First-principles data

Crystal, Symmetry, Case, Functional, Volume [Å³/atom], measured
rock-salt MgS, Fm-3m, -1% biaxial strain in the (001) plane, PET-OMat-S (machine-learned potential), 17.6, unstrained MgS (Fm-3m): volume = 17.61 Å³/atom (diffraction)